DFT results

AlNb₃(PO₄)₆ [R3, No. 146], hole carriers by r²SCAN+SOC (remark: The holes are so heavy that they may hop rather than move in bands, which the calculation assumes) → Seebeck coefficient at 900 K (doping 1e+18 per cm³) 819 μV/K, Seebeck coefficient at 900 K (doping 1e+19 per cm³) 620 μV/K, Seebeck coefficient at 900 K (doping 1e+20 per cm³) 422 μV/K, Seebeck coefficient at 900 K (doping 1e+21 per cm³) 222 μV/K
Ca2ZnSbAs [P21/m] by r²SCAN and r²SCAN+rVV10 → electronic permittivity 9.85, ionic permittivity 6.89, refractive index 3.14, birefringence 0.526, reflectance below the gap 0.267, electronic polarisability 24.3 Å³ per formula unit
Cs2Ni3Se4 [Fmmm], at 300 K by r²SCAN+rVV10 → frequency below which heat is carried in 100 nm grains (50%) 45 cm-1, frequency below which heat is carried in 100 nm grains (90%) 127 cm-1
Y₄C₇ [P2₁/c, No. 14] by r²SCAN → highest mode slope 4.9 cm-1/GPa, highest mode Gruneisen parameter 0.32, least Gruneisen parameter of modes from 50 cm-1 -0.4, bulk modulus 120 GPa
kyawthuite (bismuth antimonate) [C2/c, No. 15] by r²SCAN → rms displacement along one axis at 0 K (Bi) 0.032 Å, rms displacement along one axis at 0 K (Sb) 0.029 Å, rms displacement along one axis at 0 K (O) 0.055 Å
anatase hafnium(IV) oxide by r²SCAN → mean on site force constant (Hf) 404 N/m, mean on site force constant (O) 229 N/m
SnBSe₃ [P1, No. 1], T = 300 K by r²SCAN+rVV10 → lattice thermal conductivity within one 100 nm grain (a) 1.1 W/(m K), lattice thermal conductivity within one 100 nm grain (b) 0.67 W/(m K), lattice thermal conductivity within one 100 nm grain (c) 0.71 W/(m K)
YbCuAl [P6̄2m, No. 189] by r²SCAN → calculated band gap with spin-orbit coupling 0.00 eV [experiment: band gap 0 eV (a metal, no gap)]